DFT results

compound	symmetry	case	experimental value	theory	remark	result
HgCdTe2	P3m1, no. 156	(11-20) slab, film thickness 6.9 Å	-	GGA-PBEsol	-	valence band maximum below the vacuum level 5.32 eV
rhombohedral Ca3SiO5	R3m	As substituting for O (site 1 of 9), 1 in 15	-	optB88-vdW	doubtful: it includes the strain energy of another functional's geometry	substitution energy 7.73 eV
tetragonal AuCsBr3	-	(100) slab, film thickness 11.9 Å	-	PET-OMat-S (machine-learned potential)	-	γ_surf 0.06 J/m^2
Si3Ge2Sn	Imm2	-	-	GGA-PBE	-	calculated band-gap energy 0.28 eV
hexagonal nickel(II) telluride	-	B_i⁰ defect, +0.5% biaxial strain in the (0001) plane, 32-atom supercell	-	r²SCAN	-	near-Fermi-level density of states (DOS, window half-width ≈ 0.4 eV) 0.593 states/eV per atom
HgCd2S3	P3m1, no. 156	Se_S defect (site 3 of 6), 1 out of 18	-	GGA-PBEsol	-	unit cell dimension a 4.150 angstrom; unit-cell edge length c 20.30 angstrom; average of the 4 shortest interatomic distances from the doping site 2.625 angstrom; relative variation of the volume per atom 0.747 %
SrCaRu2O6	I-42m	-	-	r²SCAN	doubtful: it includes the strain energy of another functional's geometry	E_form -2.06 eV per atom
In4AsSb3	R3m, no. 160	V_Sb⁰ defect (site 3 of 3), calculated in a cell of 32 atoms	-	GGA-PBEsol	-	mean outward relaxation of the nearest neighbours around the defect -0.301 angstrom; maximum host-atom displacement 1.026 angstrom
Ga3ScC3	P63/mmc, no. 194	-	-	r²SCAN	-	calculated max. energy gap near EF 0.618 eV; calculated ε(lowest unoccupied) − ε(highest occupied) 0.618 eV
TiZrC2	R-3m, no. 166	(11-20) slab, film thickness 4.8 Å	-	PET-OMAD-S (machine-learned potential)	-	γ_surf 3.63 J/m^2
Bi4S3Te3	C2/m, no. 12	two-dimensional (2D) nanosheet, layer number N = 1	-	LDA	-	valence band maximum below the vacuum level 5.71 eV
Ga4InAlN6	Cmm2, no. 35	-	-	GGA-PBEsol	-	electron band mass 0.12 m₀
In2NP	Pmc21, no. 26	(110) slab, film thickness 6.6 Å	-	r2SCAN+D4	doubtful: it includes the strain energy of another functional's geometry	γ_surf 0.82 J/m^2
Ta2WNb2	Fmm2, no. 42	-	-	r²SCAN	-	volume 17.5 Å^3/atom
PtTiSi2	Pmn21, no. 31	-	-	PET-OMat-S (machine-learned potential)	-	E_form -0.58 eV per atom
TaRhO4	I41md, no. 109	(110) slab, film thickness 7.1 Å	-	GGA-PBEsol	-	γ_surf 1.48 J/m^2
AuLiPt2Ba4As4	Imm2, no. 44	-	-	PET-MAD-S 1.6 (machine-learned potential)	-	volume 26.5 Å^3/atom
zinc-blende cadmium telluride	-	-	Poisson's ratio = 0.41 (zincblende), longitudinal speed of sound = 3.08 km/s, transverse speed of sound = 1.7 km/s (zincblende, 300 K), Debye temperature = 163 K (zinc blende, from elastic constants)	GGA-PBE	-	Poisson's ratio (Voigt–Reuss–Hill average) 0.333; longitudinal acoustic velocity (polycrystalline average) 3.111 km/s; transverse sound velocity vt of the polycrystalline aggregate 1.557 km/s; Debye temperature derived from elastic moduli 157.1 K
ZrHfSiGeO8	Pm, no. 6	-	-	MACE-MPA-0 (machine-learned potential)	-	transverse sound velocity vt of the polycrystalline aggregate 3.001 km/s; Debye temperature derived from elastic moduli 444.0 K
Ga2InN3	P3m1, no. 156	V_N⁰ defect (site 2 of 6), 36 atoms per supercell, pure elements as reference	-	GGA-PBE	-	defect formation energy 3.11 eV
HfSSe	P3m1, no. 156	two-dimensional (2D) nanosheet, 4-layer	-	LDA	-	calculated band-gap energy 0.62 eV
diamond cubic silicon	Fd-3m, no. 227	-	band gap = 1.14 eV (diamond, 298 K)	GGA-PBEsol	-	calculated band-gap energy 0.47 eV
Pb2GeSn	Pmm2, no. 25	-	-	revTPSS	-	near-Fermi-level density of states (DOS, window half-width ≈ 0.4 eV) 0.232 states/eV per atom
Li3Pb	Fm-3m	In substituting for Pb, 1 in 8	-	GGA-PBE	doubtful: it includes the strain energy of another functional's geometry	substitution energy 0.27 eV
ZnZrO3 (zinc zirconate)	C2/m, no. 12	-	-	rigid-ion Morse (force field)	-	shear modulus (VRH average) 77.54 GPa; E_VRH 201.1 GPa
β-Zn2V2O7	C2/m	-	volume = 12.71 Å³/atom (diffraction)	PET-MAD-S 1.6 (machine-learned potential)	-	volume 12.1 Å^3/atom
GeBi3SbTe7	P3m1, no. 156	I_Te defect (site 6 of 7), 1 out of 21	-	rev-vdW-DF2	-	unit cell dimension a 4.407 angstrom; unit-cell edge length c 23.61 angstrom; average of the 3 shortest interatomic distances from the doping site 3.260 angstrom; relative variation of the volume per atom 1.042 %
VTiO4	Cm, no. 8	-	-	PET-OMat-S (machine-learned potential)	-	volume 12.2 Å^3/atom
AlInYN3	P3m1, no. 156	Si_N defect (next to 3 Al and 3 Y), 1 out of 12	-	LDA	doubtful: it includes the strain energy of another functional's geometry	substitution energy 5.82 eV
Nb2CS2	-	P_S defect in a sheet, doped with 7.14% phosphorus	-	GGA-PBEsol	doubtful	WF 5.65 eV
Ni4GeSi3	R3, no. 146	-	-	LDA	-	near-Fermi-level density of states (DOS, window half-width ≈ 0.4 eV) 0.383 states/eV per atom
Ta2O5 (tantalum pentoxide)	Cmmm, no. 65	(010) slab, film thickness 19.5 Å	-	r²SCAN	-	γ_surf 0.79 J/m^2